Simulation summary

formula; space group; case; theory; remark; calculated band gap [eV]; experiment
In2GaAlP4; Cm; -; DFT (LDA); -; 1.26; Al0.25Ga0.25In0.5P (alloy, F-43m): band gap = 2.25 eV (disordered alloy, at direct-indirect crossover composition)
As1 Ga4 P2 Sb1; No. 156; -; r2SCAN+SOC; -; 0.00; -
defect chalcopyrite manganese thiogallate; -; biaxial ε_∥ = +3%, (001) plane; DFT (r2SCAN); -; 2.04; unstrained MnGa2S4 (I-4): band gap = 3.47 eV (single crystal, in the basal plane, spectroscopic ellipsometry)
Ga1 Ti3 Zn2; No. 123; biaxial ε_∥ = +1.5%, (001) plane; hybrid DFT (HSE06); -; 0.00; -
Ti2AuNiAl2; P-6m2; -; DFT (LDA); -; 0.00; -
Ge1 Hf1 Zn2; No. 123; -; r2SCAN+SOC; -; 0.00; -
In1 Mg1 Pd1 Ti1; No. 99; with the lattice vectors of MgTiCuIn; hybrid DFT (HSE06); -; 0.00; -
ZrIr2Li; P4/mmm; -; LAK; -; 0.00; -
Al2 Ga1 N4 Sc1; No. 65; uniaxial strain ∥ [100]: +0.75%; DFT (r2SCAN); -; 2.61; -
Ga2BAs3; Imm2; -; HISS; -; 1.53; -
Bi3 Hf4 Ir4 Sb1; No. 215; -; hybrid DFT (HSE06); -; 0.50; -
Mg3RhAl3Si2; P-62m; -; DFT (r2SCAN); -; 0.00; -
Ba3 Nb2 O9 Sr1; No. 164; biaxial ε_∥ = -1.2%, (0001) plane; DFT (r2SCAN); -; 3.53; -
ordered Ba0.125Sr0.875Si2; No. 6; -; r2SCANh; -; 1.01; -
C1 Si2 Sn3; No. 44; -; HISS; -; 0.00; -
ZnIn2SeS3; Cm; -; LDA (VWN); -; 1.05; -
Ni1 V1; No. 11; -; DFT-PBEsol; -; 0.00; -
Al2 S1 Se2; No. 8; with the lattice vectors of Ga2SSe2; LAK; -; 2.09; -
In1 Pd1 Sn1; No. 65; -; DFT-PBEsol; -; 0.00; -
Nb2 W3 Zr1; No. 123; -; HISS; -; 0.00; -
orthorhombic calcium metagermanate perovskite; -; biaxial ε_∥ = -2.25%, (100) plane; hybrid DFT (HSE06); -; 4.29; -
Fe2 Re2 Sc1 Ti1; No. 44; -; LDA (VWN); -; 0.00; -
NaMgAgF6; P312; on the lattice of NaMgCuF6; r2SCAN+SOC; doubtful: the cells may be in different spin or electronic states, so their differences needn't come from the stated change; 0.00; -
C1 Zr6; No. 162; -; r2SCAN+SOC; -; 0.00; -